Computed values

Q: What does DFT-r2SCAN give for NiGaSn in F-43m?
A: The a-axis length is 5.910 Å, the density is 7.953 g/cc and the average nearest-neighbour interatomic distance is 2.559 Å.

Q: What does r²SCAN+D3(BJ) give for SnPtS4 in P-3m1 (+4.5% uniaxial strain along [1-100])?
A: The a-axis length is 3.712 Å, the cell length c is 10.88 Å, the density is 5.814 g/cc, the average nearest-neighbour interatomic distance is 2.476 Å, the smallest first-neighbour distance of platinum is 2.403 Å and the distance from Pt to its farthest first-shell neighbor is 2.441 Å.

Task: estimate the DFT-r2SCAN result for SrAgSi3 in I4mm.
Answer: a-axis length 4.386 Å, cell length c 10.25 Å, density 4.712 g/cc, average nearest-neighbour interatomic distance 2.684 Å, smallest first-neighbour distance of silver 2.557 Å and distance from Ag to its farthest first-shell neighbor 2.569 Å

Task: estimate the DFT-r2SCAN result for K4HClBr2 in P2/m (+1.5% biaxial strain in the (001) plane).
Answer: a-axis length 7.882 Å, b 4.552 Å, cell length c 7.704 Å, density 2.252 g/cc, average nearest-neighbour interatomic distance 3.129 Å and smallest first-neighbour distance of chlorine 3.145 Å

Task: estimate the DFT-r2SCAN result for CaPtGe in Imm2 (at 1.5 GPa).
Answer: a-axis length 4.322 Å, b 7.260 Å, cell length c 7.445 Å, density 8.751 g/cc, average nearest-neighbour interatomic distance 2.685 Å and smallest first-neighbour distance of platinum 2.520 Å

Task: estimate the DFT-PBEsol result for MgHfN2 in I4_1/amd.
Answer: a-axis length 4.398 Å, cell length c 9.083 Å, density 8.724 g/cc and average nearest-neighbour interatomic distance 2.184 Å

Q: What does DFT-r2SCAN give for BaRaCaTeO6 in F-43m?
A: The a-axis length is 8.464 Å, the density is 6.868 g/cc and the average nearest-neighbour interatomic distance is 2.184 Å.

Task: estimate the DFT-r2SCAN result for stannite Cu2HgSnS4 (-2% uniaxial strain along [110]).
Answer: a-axis length 5.530 Å, cell length c 11.08 Å, density 5.631 g/cc, average nearest-neighbour interatomic distance 2.350 Å, smallest first-neighbour distance of copper 2.299 Å and distance from Cu to its farthest first-shell neighbor 2.303 Å
In the lab, unstrained Cu2HgSnS4 (tetragonal, I-42m) shows a density of 5.66 g/cm³ (X-ray density). In the lab, unstrained Cu2HgSnS4 (I-42m) shows a = 5.57 Å.

Task: estimate the DFT-r2SCAN result for ordered InP0.8Sb0.2 in Cm.
Answer: a-axis length 14.14 Å, b 4.268 Å, cell length c 10.45 Å, density 4.964 g/cc, average nearest-neighbour interatomic distance 2.582 Å and β (conventional cell) 119.6 degrees

Task: estimate the DFT-r2SCAN result for SrGeP2O8 in C2/m (+0.5% uniaxial strain along [010]).
Answer: a-axis length 7.834 Å, b 5.116 Å, cell length c 7.337 Å, density 3.966 g/cc, average nearest-neighbour interatomic distance 1.644 Å and smallest first-neighbour distance of germanium 1.826 Å

Task: estimate the DFT-r2SCAN result for Ti5Ru in P4/mmm.
Answer: a-axis length 3.045 Å, cell length c 10.57 Å, density 5.769 g/cc and average nearest-neighbour interatomic distance 2.744 Å

Task: estimate the DFT-PBEsol result for K2HgSe2 in I4/mmm.
Answer: a-axis length 4.703 Å, cell length c 16.79 Å, density 3.907 g/cc and average nearest-neighbour interatomic distance 2.775 Å

Task: estimate the DFT-r2SCAN result for Mg3AlB8 in P6/mmm.
Answer: a-axis length 3.047 Å, cell length c 13.73 Å, density 2.803 g/cc and average nearest-neighbour interatomic distance 1.986 Å

Task: estimate the DFT-r2SCAN result for MgCdPt2In2 in P-4m2 (+2% biaxial strain in the (001) plane).
Answer: a-axis length 4.593 Å, cell length c 6.189 Å, density 9.620 g/cc, average nearest-neighbour interatomic distance 2.763 Å, smallest first-neighbour distance of cadmium 2.789 Å and distance from Cd to its farthest first-shell neighbor 2.789 Å

Q: What does DFT-r2SCAN give for CdZn4Se4Te in R3m (at 1 GPa)?
A: The a-axis length is 4.089 Å, the cell length c is 50.88 Å, the density is 5.528 g/cc, the average nearest-neighbour interatomic distance is 2.483 Å, the smallest first-neighbour distance of tellurium is 2.614 Å and the distance from Te to its farthest first-shell neighbor is 2.728 Å.

Q: What does DFT-r2SCAN give for ScAuAg in I4mm?
A: The a-axis length is 3.540 Å, the cell length c is 8.803 Å, the density is 10.53 g/cc and the average nearest-neighbour interatomic distance is 2.870 Å.

Task: estimate the DFT-r2SCAN result for ScZrRhCu in F-43m.
Answer: a-axis length 6.503 Å, density 7.309 g/cc, average nearest-neighbour interatomic distance 2.816 Å, smallest first-neighbour distance of zirconium 2.816 Å and distance from Zr to its farthest first-shell neighbor 2.816 Å

Task: estimate the r²SCAN+D3(BJ) result for Y3C2 in R-3m.
Answer: a-axis length 3.616 Å, cell length c 27.96 Å, density 4.574 g/cc and average nearest-neighbour interatomic distance 2.427 Å

Q: What does DFT-r2SCAN give for Mg4IrMn in I422?
A: The a-axis length is 6.606 Å, the cell length c is 5.267 Å, the density is 4.976 g/cc, the average nearest-neighbour interatomic distance is 2.735 Å and the mean bond length at the Mn site for 10-fold coordination is 2.756 Å.

Task: estimate the DFT-r2SCAN result for theta-Al2O3 in C2/m.
Answer: a-axis length 11.79 Å, b 2.909 Å, cell length c 5.619 Å, density 3.621 g/cc, average nearest-neighbour interatomic distance 1.785 Å and β (conventional cell) 104.1 degrees
In experiments on Al2O3 (C2/m), a = 11.86, c = 5.63 Å (powder, X-ray diffraction, on the paper's own axes) and the density is 3600 kg/m³ (θ, approximate value).

Q: What does DFT-r2SCAN give for TiNb5 in Cmmm (at 10 GPa)?
A: The a-axis length is 4.563 Å, the b is 13.68 Å, the cell length c is 3.243 Å, the density is 8.403 g/cc, the average nearest-neighbour interatomic distance is 2.778 Å and the smallest first-neighbour distance of titanium is 2.799 Å.

Q: What does DFT-r2SCAN give for FrCsTiCl6 in F-43m?
A: The a-axis length is 10.43 Å, the density is 3.607 g/cc and the average nearest-neighbour interatomic distance is 2.654 Å.

Q: What does DFT-r2SCAN give for ordered Ge0.5Si0.5O2 in Cmmm (at 8 GPa)?
A: The a-axis length is 5.985 Å, the b is 6.044 Å, the cell length c is 2.760 Å, the density is 5.478 g/cc, the average nearest-neighbour interatomic distance is 1.787 Å and the smallest first-neighbour distance of germanium is 1.844 Å.

Q: What does r²SCAN+D3(BJ) give for Sb2Te2S in C2/m?
A: The a-axis length is 7.193 Å, the b is 4.150 Å, the cell length c is 10.28 Å, the density is 5.911 g/cc, the average nearest-neighbour interatomic distance is 2.932 Å and the mean bond length at the Sb site for 6-fold coordination is 2.939 Å.